Computed values

With DFT-PBE, we obtain for rhombohedral LaBN2 (R-3m, No. 166) a volume of 17 A^3/atom. Experimentally, LaBN2 (P-1) has a volume of 12.64 Å³/atom (diffraction).
Calculations on Be(NH2)Br (C2221) with r2SCAN+rVV10 yield a volume of 13 A^3/atom.
With DFT-r2SCAN, we obtain for Sc3CuAu2Al3 (P-62m) a K0 of 113 GPa.
With DFT-HSE06, we obtain for orthorhombic lead bismuth oxide PbBi2O4 (Cmcm, No. 63) a calculated VBM–CBM gap of 2.0 eV.
Calculations on Na3LaBr6 (R3) with DFT-HSE06 yield a calculated minimum direct energy gap of 5.75 eV.
Calculations on rhombohedral thallium silver lead telluride TlAgPbTe2 (R-3m, No. 166) with r2SCAN+rVV10, harmonic yield a r2SCAN frequency of the lowest optical mode at Γ (negative values denote imaginary frequencies) of 15 1/cm, a highest zone-centre mode frequency from r²SCAN, neglecting LO–TO splitting of 136 1/cm, a lowest cell-doubling phonon frequency (r2SCAN, negative if imaginary) of -2 1/cm and an upper limit of the r2SCAN phonon spectrum of 138 1/cm.
Calculations on LaTiNbO6 (Cm) with DFT-r2SCAN yield a net magnetic moment μ of 0.0 μB per atom.
With r2SCAN+rVV10, we obtain for tetragonal cesium silver gold chloride Cs2AgAuCl6 (I4cm, No. 108) a net magnetic moment μ of 0.0 μB per atom.